First-principles data

HSE06 run on wurtz-stannite Ag2CdSiS4, +1.2% shear deformation between [010] and [100] finished: average nearest-neighbor distance ⟨d_NN⟩ = 2.286 angstrom, shortest bond length from Si to its first coordination sphere = 2.127 angstrom, maximum distance from Si to its first-shell neighbors = 2.144 angstrom
optPBE-vdW run on intermetallic CoIn2Cu (P4/mmm) (remark: not the ground state) finished: volume per atom = 16.6 Å³/atom
PBEsol run on CaCu2InS4 (calcium copper indium sulfide) (I-42m) finished: average DOS within approximately ±0.2 eV of the Fermi level = 0.283 states/eV per atom, G_VRH = 23.63 GPa, E_Hill = 63.42 GPa, C11 = 140.7 GPa, C12 = 67.74 GPa, C13 = 42.31 GPa
SCAN+rVV10 run on YRhSi (yttrium rhodium silicide) (P4/nmm) finished: average DOS within approximately ±0.4 eV of the Fermi level = 0.576 states/eV per atom
PBEsol run on MgGeAs2 (I-42d) finished: highest Γ-point phonon frequency of the simulation cell = 287.7 cm⁻¹
r²SCAN run on Ge5Si (I-4m2) finished: volume per atom = 22.3 Å³/atom
HSE12s run on MoGaAs (molybdenum gallium arsenide) (P4/nmm) finished: calculated bandgap energy = 0.00 eV
LAK run on Ba2PtH4 (barium platinum hydride) (I4/mmm) finished: volume per atom = 18.4 Å³/atom
Stillinger-Weber (force field) run on Hg2Zn3S2Se3 (R3m) finished: lowest zone-center optical phonon frequency (negative if imaginary) = 33.96 cm⁻¹
MS0 run on BaGe3Si (I4mm) finished: formation enthalpy = -0.14 eV per atom
LDA run on Cd3Sn (P4/mmm), on the lattice of In3Sn (remark: doubtful) finished: average DOS within approximately ±0.2 eV of the Fermi level = 0.448 states/eV per atom, average v_F = 11.95 10⁵ m/s
PBEsol run on SrSnF6 (strontium tin fluoride) (Fm-3m) finished: average high-frequency dielectric constant = 1.877, directionally averaged long-wavelength refractive index = 1.370, linear birefringence (e-ray index minus o-ray index) = 0.000
PBEsol run on Mg3Sc3Rh2 (P-62m) finished: lowest zone-center optical phonon frequency (negative if imaginary) = 86.44 cm⁻¹, ρ_ph(300 K) in the ab plane = 37.63 μΩ·cm, phonon-limited resistivity along the c axis at room temperature = 38.32 μΩ·cm, total EPC strength λ = 0.501, electronic mean free path at room temperature = 5.635 nm
MACE-MPA-0 (machine-learned potential) run on AlNbO4 (aluminum niobium oxide) (F-43m) finished: formation enthalpy = -2.91 eV per atom
SevenNet-0 (machine-learned potential) run on MgRuO4 (magnesium ruthenium oxide) (Pnc2), +0.8% (001) biaxial strain (remark: without LO-TO splitting) finished: ω_max(Γ) = 651 cm⁻¹
SOGGA11 run on Ag3PS4 (P-43m), +1% (111) biaxial strain finished: volume per atom = 24.8 Å³/atom [lab value: unstrained Ag3PS4 (Pmn21): volume 21.32 Å³/atom (diffraction)]